First-principles data

Crystal; Symmetry; Case; Theory; Remark; Computed VBM–CBM gap [eV]; measured
Pb₂Hg₂SSe₃; P3m1, no. 156; -; GLLB-SC; -; 0.79; -
NbLa₃O₇; Cmcm, no. 63; -; DFT-HSE06; -; 4.35; NbLa3O7 (phase not stated): band gap = 3.9 eV (powder)
ULi₄O₅; I4/m, no. 87; +1.5% biaxial strain in the (001) plane; DFT-HSE06; -; 4.13; -
SnPb₃Se₂Te₂; P4/mmm, no. 123; -1.5% uniaxial strain along [110]; BLYP; -; 0.17; -
Na₂CsPO₄; I4̄2m, no. 121; -; DD-RSH-CAM; -; 8.31; -
Sn₁₀Ca₃Sr₃; C2, no. 5; -; HSE12s; -; 0.00; -
P; R3̄m, no. 166; -1.2% uniaxial strain along [0001]; r²SCAN+D3(BJ); -; 2.50; unstrained P (black phosphorus, Cmce): band gap = 0.31 eV (single crystal, literature experiment)
CaCd₃O₄; Cmmm, no. 65; +1% biaxial strain in the (001) plane, other dimensions held; B1WC; -; 1.31; -
C₁₂H₁₂N₂Te₂; P1̄, no. 2; -; r²SCANh; doubtful: the cell may not be fully relaxed; 2.11; -
Ag₃Cd; Cmcm, no. 63; -; DFT-HSE06; -; 0.00; -
In2SeS; P-6m2; -1% biaxial strain in the (0001) plane; GW (G0W0@PBE); -; 1.43; -
Cu₃BaO₄; Cmmm, no. 65; +2.25% uniaxial strain along [001]; PBEsol+DMFT; -; 0.00; -
Ti2PtNiSi2; R3m; +2.4% uniaxial strain along [11-20]; WC; -; 0.84; -
Au₂RuO₅; I4mm, no. 107; on the lattice of RuCu2O5; HSE06+D3(BJ); -; 0.00; -
VHf₂S₂Se₄; P3m1, no. 156; on the lattice of Hf2TaS2Se4; DFT-HSE06; -; 0.00; -
C₂₈H₁₄S₂; P1̄, no. 2; -; r²SCAN+D3(BJ); doubtful: the cell isn't fully relaxed; 1.47; -
CdH₂; Pnma, no. 62; on the lattice of CaH2; HLE17; -; 1.53; -
TiSi; Cmmm, no. 65; -; LDA (VWN); -; 0.00; TiSi (Pnma): band gap = 0 eV (metallic, no gap)
K3Rb3H4F2; C2; -; DFT-HSE06; -; 4.58; -
ULi₆O₆; R3̄m, no. 166; +1% uniaxial strain along [1-100]; DFT-PBEsol; -; 2.20; -
Ruddlesden–Popper Nb₂SrLi₂O₇; I4/mmm, no. 139; +1% biaxial strain in the (001) plane, other dimensions held; DFT-r2SCAN; -; 2.01; -
TaPt6Pb; Cmmm; P4/mmm order; DFT-HSE06; -; 0.00; -
HfCaN₂O₈; P3̄, no. 147; -; DD-r²SCANH; -; 6.86; -
chalcopyrite ZnGeP2; I-42d; -1.5% biaxial strain in the (110) plane, other dimensions held; revM06; -; 3.15; unstrained ZnGeP2 (chalcopyrite, I-42d): band gap = 2.2 eV (298 K)